{"compound": "Co2Mn2Y", "space_group": "I4/mmm, No. 139", "system": "+0.5% (110) biaxial strain", "method": "PBEsol", "remark": "doubtful", "DOS near EF (about ±0.4 eV) [states/eV per atom]": 0.948, "max. atomic spin moment ms [μ_B]": 2.560, "elastic strain energy [meV per atom]": 0.460, "mean in-plane stress σ∥ (positive = tensile) [GPa]": 1.160}
{"compound": "NiReSn", "space_group": "P-43m, No. 215", "system": "at 15 GPa", "method": "PBEsol", "net magnetization [μ_B/atom]": 0.00}
{"compound": "F6Li2W", "space_group": "P312, No. 149", "method": "r2SCAN", "density [g/cm3]": 5.320, "mean nearest-neighbour distance [Å]": 1.991}
{"compound": "C3H5AuClN", "space_group": "P21/m", "system": "at 2 GPa", "method": "MACE-MPA-0+D3(BJ) (machine-learned potential)", "remark": "without LO-TO splitting", "maximum zone-center phonon frequency (no LO-TO splitting) [cm⁻¹]": 3092}
{"compound": "CsF6SnTl", "space_group": "P312, No. 149", "method": "PBEsol", "formation enthalpy [eV/atom]": -2.49}
{"compound": "scheelite-type CaMoO4", "space_group": "I41/a, No. 88", "system": "+1.6% biaxial strain in (100), no Poisson relaxation", "experiment": "unstrained CaMoO4 (tetragonal scheelite, I41/a): band gap = 3.79 eV (powder, UV-vis diffuse reflectance)", "method": "HSEsol", "calculated energy gap [eV]": 5.00}
{"compound": "NbRu2RhAl2", "space_group": "P4mm", "method": "PET-OMat-S (machine-learned potential)", "atomic volume [Å³ per atom]": 14.5}
{"compound": "Sb2Se2Te", "space_group": "R-3m, No. 166", "system": "at 2 GPa", "method": "HSE06+D3", "relative volume change [%]": -5.530}
{"compound": "Cd5ZnSTe5", "space_group": "Pmm2", "method": "PBEsol", "strong-absorption edge at α = 10 × 10⁴ cm⁻¹ [eV]": 2.172, "reflectivity R(λ = 589 nm) [%]": 29.89, "real refractive index (589 nm)": 3.357, "optical constant k at λ = 589 nm": 0.410, "real refractive index (193 nm)": 1.308, "optical constant k at λ = 193 nm": 2.264}
{"compound": "CdSeTeZn", "space_group": "P3m1, No. 156", "method": "PBEsol", "density [g/cm3]": 5.682, "mean nearest-neighbour distance [Å]": 2.540, "a-axis length [Å]": 4.292, "c lattice constant [Å]": 7.041, "average distance from the Zn site to its 4 nearest neighbors [Å]": 2.584}
{"compound": "CuO6V2", "space_group": "Amm2, No. 38", "experiment": "CuO6V2 (P-1): ordered moment = 0.72 μB (for Cu, assuming one of two possible magnetic structures, extrapolated to 0 K, by neutron diffraction, on a powder)", "method": "r2SCAN", "max. atomic spin moment ms [μ_B]": 0.672}
{"compound": "Ag3P", "space_group": "Pm-3m", "method": "WC", "minimum optical phonon frequency ω_min at the Γ point (imaginary modes negative) [cm⁻¹]": -68.86}
{"compound": "Au4CuBi4", "space_group": "I-42m", "system": "at 6 GPa", "method": "r2SCAN+D3(BJ)+SOC", "atomic volume [Å³ per atom]": 22.3}
{"compound": "CoRh5", "space_group": "P-3m1, No. 164", "system": "-0.5% (0001) biaxial strain", "method": "r2SCAN", "DOS near EF (about ±0.2 eV) [states/eV per atom]": 1.175, "spin polarization near the Fermi level [%]": -13.34, "max. atomic spin moment ms [μ_B]": 2.154}
{"compound": "Ga3Ru2Ti3", "space_group": "P-62m, No. 189", "method": "r2SCAN", "DOS near EF (about ±0.2 eV) [states/eV per atom]": 0.654}
{"compound": "TiTeSe", "space_group": "P-3m1", "method": "rev-vdW-DF2", "atomic volume [Å³ per atom]": 24.4}